Simulation summary

monoclinic Ag2AuSb4 (No. 12), under biaxial strain of -0.5% in the (001) plane by HISS → calculated band gap 0.00 eV
Heusler ZrCo2Sn (No. 225) by PET-OMat-S (machine-learned potential) → volume 15.6 Å³/atom; vs experiment: volume 15.13 Å³/atom (diffraction)
monoclinic HfSn2PtTe8 (No. 10) by r²SCAN+D3(BJ) → volume 31.1 Å³/atom
cubic TaMo2 (No. 227) by LDA → Poisson's ratio (Hill average) 0.409, longitudinal speed of sound in a polycrystal 5.099 km/s, transverse speed of sound in a polycrystal 2.005 km/s, elastic Debye temperature 266.4 K
rhombohedral SrIn2O4 (No. 166) by r²SCAN → calculated band gap 1.31 eV; vs experiment: SrIn2O4 (tunnel structure, Pnma): band gap 3.6 eV
trigonal GaBiSe2Te (No. 156), (0001)-plane biaxial strain: +1.6%, cell clamped out of plane by r²SCAN → density of states within about 0.2 eV of the Fermi level 0.047 states/eV per atom
tetragonal Ta7Si (No. 139) by vdW-DF-cx → density of states within about 0.2 eV of the Fermi level 1.030 states/eV per atom
tetragonal LuScCu2O2Se2 (No. 99), -3% uniaxial strain parallel to [110] by r²SCAN → hole mass (harmonic mean over directions) 0.593 m_e, median energy of the optical transitions 5.585 eV, energy relative to the unstrained cell 6.786 meV/atom, uniaxial stress, positive in tension -4.720 GPa